Calculated properties

CuRu₄Nb₃ (I4/mmm, tetragonal) / r²SCAN / atomic volume 15.0 Å³/atom
Cd₃MgS₃Se (P3m1, trigonal) / r²SCAN / atomic volume 25.6 Å³/atom
WV₃Ti₂ (R-3m, rhombohedral) / r²SCAN / atomic volume 15.3 Å³/atom
Mo₂TiZrC₄ (C2/m, monoclinic) / DFT-LDA / atomic volume 10.5 Å³/atom
Rh₂Ru₂Mn₂SiGe (P-4m2, tetragonal) / GGA-PBEsol / atomic volume 13.0 Å³/atom
Ni₄PdFe (C2/m, monoclinic) / MACE-MPA-0 (machine-learned potential) / atomic volume 11.9 Å³/atom
TaN (I4₁md, tetragonal) / PET-MAD-S 1.6 (machine-learned potential) / atomic volume 10.8 Å³/atom [observed: TaN (P6/mmm): volume 11.31 Å³/atom (diffraction)]
Nb₂Ti₂CN₃ (P4/mmm, tetragonal) / MACE-MPA-0 (machine-learned potential) / atomic volume 10.4 Å³/atom
Cs2AgVS4 (Fddd) / GGA-PBEsol / atomic volume 29.9 Å³/atom [observed: volume 30.87 Å³/atom (diffraction)]
Pb₂KC₂O₆F (P6₃/mmc, hexagonal) / PET-OMAD-S+D3(BJ) (machine-learned potential) / atomic volume 13.5 Å³/atom [observed: volume 14.12 Å³/atom (296 K, diffraction)]
BiSc₃SeS₅ (P2₁/m, monoclinic) / GGA-PBEsol / atomic volume 20.8 Å³/atom
HfP₂O₆Cl₂ (P-3m1, trigonal) / SevenNet-0+D3(BJ) (machine-learned potential) / atomic volume 15.8 Å³/atom
Pd₄Ca₄As₃P (Fmm2, orthorhombic) / r²SCAN / atomic volume 21.0 Å³/atom
Ca2ZrSnP4 (P2/m) / GAM / atomic volume 22.1 Å³/atom
Fe12AlGa3 (Imm2) / PET-OMat-S (machine-learned potential) / atomic volume 12.2 Å³/atom
GaAgMg₂SeS₃ (Cm, monoclinic) / HSE / atomic volume 23.0 Å³/atom
BeMgSi₂P₄ (I-4, tetragonal) / PET-OMAD-S (machine-learned potential) / atomic volume 18.6 Å³/atom
Ag₃Ca₂BaO₆ (C2/m, monoclinic) / HSE / atomic volume 14.7 Å³/atom
WMoS3Se (C2/m) / rVV10 / atomic volume 19.3 Å³/atom
PtRh₂V (Ama2, orthorhombic) / PET-OMat-S (machine-learned potential) / atomic volume 14.1 Å³/atom
Ga₂In₃PAs₄ (Cm, monoclinic) / GGA-PBEsol / atomic volume 25.3 Å³/atom
NiCu₃Ca₄Si₈ (C2/m, monoclinic) / r²SCAN / atomic volume 18.0 Å³/atom
Mo₁₀WTiTa₄ (Cmmm, orthorhombic) / EAM (force field) / atomic volume 16.3 Å³/atom
GaLiS₂ (Cm, monoclinic) / HSE / atomic volume 17.8 Å³/atom [observed: GaLiS2 (Pna21): volume 19.90 Å³/atom (diffraction)]